Calculated properties

Q: What does HSE06 give for Sr2Mn4PbSi3 in #38?
A: The theoretical band-gap energy is 0.00 eV.

Task: estimate the r²SCAN result for ordered Zr0.8Ti0.2Mg in #123 ((001) biaxial strain, ε = +1%).
Answer: theoretical band-gap energy 0.00 eV

Q: What does r²SCAN give for Ba2CaAu in #59 ((100) biaxial strain, ε = -0.8%)?
A: The longest Ca–neighbour distance in the first coordination sphere is 2.954 Å and the perpendicular strain ε⊥ along the (100) normal is 0.688 %.

Q: What does OFR2 give for ordered Zr0.2Ti0.8Se2 in #164 (under 2 GPa pressure)?
A: The average DOS within approximately ±0.4 eV of the Fermi level is 0.332 states/eV per atom.

Task: estimate the PET-OMat-S (machine-learned potential) result for Y2CuZn4Ga3 in P-4m2.
Answer: wavenumber of the lowest-lying optical phonon at the Brillouin zone centre (negative if imaginary) 47.79 cm^-1

Q: What does LDA give for CdYCu4 in F-43m?
A: The theoretical band-gap energy is 0.00 eV.

Q: What does PBEsol give for RbKZnTe in #216?
A: The elastic stiffness constant C44 is 12.72 GPa, the Poisson's ratio (Voigt–Reuss–Hill average) is 0.264, the longitudinal wave velocity of the polycrystalline aggregate is 2.749 km/s, the transverse elastic wave velocity in the polycrystal is 1.557 km/s and the Debye temperature from elastic wave velocities is 157.3 K.

Experiment gives GaTe (monoclinic layered, C2/m) at ambient pressure a band gap of 1.66 eV (photoluminescence).
Task: estimate the r²SCAN result for rock-salt GaTe (under 4 GPa pressure).
Answer: theoretical band-gap energy 0.00 eV

Q: What does PET-OMat-S (machine-learned potential) give for TiNb5Ge3 in #146 (remark: without LO-TO splitting)?
A: The highest-frequency Γ mode without LO–TO splitting is 279 cm^-1.

In the lab, unstrained Ba2YFe3O8 (P4/mmm) shows an ordered moment of 3.8 μB (for Fe, 10 K, neutron diffraction).
Task: estimate the vdW-DF-cx result for Ba2YFe3O8 in #123 ((100) biaxial strain, ε = -2.25%).
Answer: average DOS within approximately ±0.4 eV of the Fermi level 0.442 states/eV per atom, spin polarization ratio near the Fermi energy -40.01 % and largest on-site spin moment 3.522 Bohr magnetons

Task: estimate the HSE06 result for Ni4CoAl5 in #123.
Answer: average DOS within approximately ±0.2 eV of the Fermi level 0.285 states/eV per atom, Voigt–Reuss–Hill shear modulus 73.11 GPa, Hill-averaged Young's modulus 192.8 GPa, elastic stiffness constant C11 236.8 GPa, elastic stiffness constant C12 133.7 GPa and elastic stiffness constant C13 163.6 GPa

Q: What does M06-SX give for Te2Se in #160 (under 1 GPa pressure)?
A: The theoretical minimum direct band gap is 1.115 eV.

Q: What does r²SCAN give for Pb3HgS4 in #215?
A: The E_f is -0.34 eV per atom.

Task: estimate the MACE-MPA-0 (machine-learned potential) result for Rh5Fe in P4/mmm (at 10 GPa) (remark: not the ground state).
Answer: mean atomic volume 13.4 Å³/atom

Q: What does SevenNet-l3i5 (machine-learned potential) give for Au2Al2GeO6 in C2/m?
A: The compression modulus is 136 GPa.

Q: What does PBEsol give for Ti2Ru in #164?
A: The average DOS within approximately ±0.2 eV of the Fermi level is 1.042 states/eV per atom, the spin polarization ratio near the Fermi energy is -2.25 % and the largest on-site spin moment is 0.743 Bohr magnetons.